Simulation summary

1. Y2GeMoS8 (space group I-4m2), -3% biaxial strain in the (001) plane: B3LYP calculated smallest direct gap 2.005 eV
2. GeSb2Te4, two-dimensional crystal: DFT (LDA) calculated smallest direct gap 0.532 eV
3. Hf2ZrS3Se3 (space group P3m1), +1.5% biaxial strain in the (0001) plane, other dimensions held: rev-vdW-DF2 calculated smallest direct gap 0.993 eV
4. InTe (space group R3m): HSE06@PBE calculated smallest direct gap 0.717 eV; vs observed: InTe (tetragonal TlSe-type, I4/mcm): band gap = 0.4 eV (77 K, scanning tunnelling spectroscopy)